DFT results

formula	space group	case	method	remark	result	measured
Cr₃Si	#223	-	DFT (PBEsol)	-	E_f -0.4 eV/atom	formation enthalpy = -30 kcal/mol (298 K)
Zr₄PdPt₃Si₄	#6	-	r2SCAN meta-GGA	doubtful: it includes the strain energy of another functional's geometry	E_f -1.2 eV/atom	-
Rb₄TiPtBr₁₂	#164	-	SevenNet-0 (machine-learned potential)	-	E_f -1.4 eV/atom	-
wurtzite ZnO	#186	-	DFT-LDA	-	V/N 12 Å^3/atom	volume = 11.90 Å³/atom (293 K, diffraction)
WMoTe₄	-	freestanding sheet, -1.2% biaxial strain in its plane	DFT (PBEsol)	-	mean nearest-neighbour (NN) spacing 2.696 angstrom; vertical distance between the top and bottom atoms 3.646 angstrom; shortest W–X distance (X in the first shell) 2.699 angstrom; d_max from W to its first coordination shell 2.701 angstrom	-
InAlO₃	#167	-	SevenNet-l3i5 (machine-learned potential)	-	c44 86.60 GPa; ν_VRH 0.339; aggregate compressional wave velocity V_P 6.418 km s⁻¹; v_t (polycrystal) 3.166 km s⁻¹; θ_D from elastic constants 486.9 K	-
KBiCl₄	-	freestanding sheet	r2SCAN meta-GGA	-	ionization potential 7.7 eV	-
FeS	-	freestanding sheet	DFT (PBE)	without LO-TO splitting	highest phonon wavenumber at q = 0 (without LO–TO splitting) 404 cm-1	-
W₃VS₄Te₄	#156	-	DFT-LDA	-	magnetization M 0.1 μB per atom	-
Cs2SnI6	Fm-3m	-	DFT (PBEsol)	-	V/N 43 Å^3/atom	volume = 43.67 Å³/atom (293 K, diffraction)
In₃GaSe₃S	#156	-	PBE+D3(BJ)	-	E_f -0.5 eV/atom	-
MnRuCo₂Sn₂	#164	-	DFT (PBE)	-	V/N 15 Å^3/atom	-
SnSi₃O₈	#5	+1.5% biaxial strain in the (001) plane	rigid-ion Morse (force field)	-	V/N 15 Å^3/atom	-
MgZnO2	P-4m2	-	DFT (PBEsol)	-	V/N 12 Å^3/atom	-
wurtzite CdS	#186	+1.2% biaxial strain in the (11-20) plane	DFT-LDA	-	V/N 24 Å^3/atom	unstrained CdS (P63mc): volume = 25.12 Å³/atom (diffraction)
TaP2VO10	Amm2	-	DFT (PBEsol)	-	calculated density 4.126 g/cm3; mean nearest-neighbour (NN) spacing 1.649 angstrom; lattice constant a 6.537 angstrom; unit cell dimension b 6.735 angstrom; c-axis length 8.296 angstrom; mean distance d_avg of the 5 nearest atoms from the P site 1.705 angstrom	-